Formula, Symmetry, System, Theory, Remark, Result, experimental value
Al4NAs3, "Amm2, No. 38", 6 GPa, r²SCAN, -, lattice constant a 3.693 Å; lattice constant b 7.475 Å; unit-cell edge length c 10.45 Å; density 3.992 g/cm3; mean NN distance 2.151 Å; shortest Al–neighbor distance in the first coordination shell 1.943 Å, -
AuCd2GaS4, "I-42m, No. 121", -, mBJ, doubtful, hole eff. mass (directional harmonic avg.) 1.183 m0, -
Ta2Ni3PdAu2, "Ibam, No. 72", "Ibam chemical order, 50% hetero-pairs", GGA-PBEsol, -, incompressibility 231 GPa, -
Fe8Al2Si, "C2/m, No. 12", spin polarization neglected, rMS-RPBEl, -, theoretical energy gap 0.0 eV, -
Rb2Hg3Pb2S8, "P-1, No. 2", -, PET-MAD-S 1.6 (machine-learned potential), without LO-TO splitting, maximum zone-center phonon frequency (no LO-TO splitting) 342 cm-1, -
AuGaSe2, C2/m, on the lattice of AuAlSe2, GGA-PBEsol, -, density of states within about 0.2 eV of the Fermi energy 0.064 states/eV per atom, -
ScSeCl7, "P1, No. 1", -, PET-MAD-S 1.6+D3(BJ) (machine-learned potential), -, V/N 28 Å^3/atom, -
Co2BiCu2In, "P3m1, No. 156", -, PET-OMat-S (machine-learned potential), -, V/N 16 Å^3/atom, -
ordered NaTaSe1.5S0.5, "P3m1, No. 156", under biaxial strain of +2% in the (0001) plane, HSE, -, theoretical energy gap 0.9 eV, -
Ta4CoAl3, "Cm, No. 8", -, PET-OMat-S (machine-learned potential), -, V/N 16 Å^3/atom, -
RuCu2, Cmcm, -, MACE-MPA-0 (machine-learned potential), -, incompressibility 181 GPa, -
Mg2SnSiAs4, I-4, -, GLLB-SC, -, effective mass of electrons 0.15 m0, -
ordered In0.8Al0.2P, "I-4m2, No. 119", -, r²SCAN, -, theoretical energy gap 1.5 eV, "In0.8Al0.2P (P63mc): band gap = 1.8 eV (nanostructure, 300 K, broad cathodoluminescence peak assigned to the shell)"
germanium diphosphide (GeP2), "Pa-3, No. 205", -, N12-SX, -, theoretical energy gap 0.0 eV, -
Li2ReBr6, "P-31m, No. 162", -, LDA, not the ground state, total magnetic moment per atom 0.3 μB/atom, -
AgMnTiS4, "Imma, No. 74", +3% biaxial (001) strain at constant perpendicular cell length, GGA-PBEsol, -, density of states within about 0.4 eV of the Fermi energy 0.452 states/eV per atom; largest local spin magnetic moment μ_spin 3.298 μ_B; elastic strain energy 16.49 meV/atom; average in-plane stress (tensile positive) 4.583 GPa, -
CsTcF6, "R-3m, No. 166", -, PET-OMat-S (machine-learned potential), -, V/N 20 Å^3/atom, -
Na8SF6, R-3, on the lattice of Ag8SF6, HSE12s, -, theoretical min. direct gap 4.149 eV, -
MnInAl2, "I4/mmm, No. 139", -, r2SCAN-L, -, density of states within about 0.2 eV of the Fermi energy 0.368 states/eV per atom; average v_F 3.725 10⁵ m/s; spin polarization near the Fermi level 53.54 %; largest local spin magnetic moment μ_spin 2.346 μ_B, -
Co4Ag3Al, "Cm, No. 8", -, GGA-PBEsol, -, V/N 13 Å^3/atom, -
C12H16ZnN2S8, C2/m, -, PET-OMAD-S+D3(BJ) (machine-learned potential), -, V/N 12 Å^3/atom, -
Cu2Sc3AlO8, "R-3m, No. 166", -, r²SCAN, -, total magnetic moment per atom 0.1 μB/atom, -
CoCuSb, "F-43m, No. 216", -, PBEsol+DMFT, -, theoretical energy gap 0.0 eV, -
PoPBr, P3m1, -, r2SCAN+D3(BJ), -, incompressibility 29 GPa, -